Calculated properties

At the GGA-PBE level, Ti3CoPd2Ge3 (Amm2) shows a ΔE_f of -0.64 eV per atom. At the r²SCAN level, CoNi3Si8 (Imma) shows a ΔE_f of -0.40 eV per atom. At the GGA-PBEsol level, HfTiS4 (P21/m) shows a ΔE_f of -1.41 eV per atom. According to MACE-MPA-0 (machine-learned potential), the Rh-Cu-Al compound Rh₂Cu₃Al₃ (P6̄m2) has a ΔE_f of -0.39 eV per atom. At the GGA-PBE level, V₃Mn₃B₄ (vanadium manganese boride) (Amm2) shows a ΔE_f of -0.61 eV per atom. At the GGA-PBE level, SMoO₆ (P4/mmm) shows a ΔE_f of -0.88 eV per atom. At the r²SCAN+rVV10 level, the Y-Pb compound YPb₂ (Cmce) (remark: doubtful: it includes the strain energy of another functional's geometry) shows a ΔE_f of -0.42 eV per atom. As measured, YPb2 (phase not stated) has a formation enthalpy of -0.3859 eV/atom (direct isoperibol calorimetry). At the PET-OMat-S (machine-learned potential) level, the Mn-Ni-Al-Sn compound MnNiAlSn (F4̄3m) shows a ΔE_f of 0.12 eV per atom. According to DFT-LDA, AlB7N7P (Imm2) has a ΔE_f of -0.55 eV per atom. According to GGA-PBEsol, the Nb-Pt-Al compound NbPtAl₂ (Pmc2₁) has a ΔE_f of -0.50 eV per atom. According to PET-OMat-S (machine-learned potential), Ge₃C (P6₃mc) has a ΔE_f of 0.55 eV per atom. According to GGA-PBEsol, Mg₄TiSiO₈ (P3m1) has a ΔE_f of -2.88 eV per atom. At the r²SCAN level, the Mo-Cr-Sn compound Mo₃Cr₃Sn₂ (R32) shows a ΔE_f of 0.29 eV per atom. According to r²SCAN, the Ti-Pb-Tl-Sn compound Ti₁₂Pb₂TlSn (P6̄m2) has a ΔE_f of -0.15 eV per atom. According to PBE+U, GdRhPdSi2 (P4/nmm) has a ΔE_f of -0.96 eV per atom. At the GGA-PBE level, WC-type NbN (P6̄m2) shows a ΔE_f of -1.18 eV per atom. Experimentally, NbN (phase not stated) has a formation enthalpy of -59 kcal/mol (298 K). At the GGA-PBE level, Ba₂TiTaO₆ (barium titanium tantalum oxide) (P4/mmm) (remark: doubtful: it includes the strain energy of another functional's geometry) shows a ΔE_f of -3.16 eV per atom. At the r²SCAN+D3(BJ) level, PbGeAs₂ (R3m) shows a ΔE_f of 0.07 eV per atom. According to PET-OMat-S (machine-learned potential), Pb₂CGe (P3m1) has a ΔE_f of 0.98 eV per atom. At the GGA-PBE level, RhGe (P63/mmc) shows a ΔE_f of -0.46 eV per atom. Measurements on RhGe (Pnma) find a formation enthalpy of -110 kJ/mol (by direct synthesis calorimetry). According to GGA-PBE, zincblende Si₀.₅Ge₀.₅ has a ΔE_f of 0.03 eV per atom. According to MS2, Hf3Co3Ge2Si (P-62m) (remark: doubtful: it includes the strain energy of another functional's geometry) has a ΔE_f of -0.71 eV per atom. At the DFT-LDA level, Ge2Ga2S5 (P-3m1) shows a ΔE_f of -0.53 eV per atom. At the GGA-PBEsol level, ZrSi₂C₃ (P3m1) shows a ΔE_f of -0.02 eV per atom.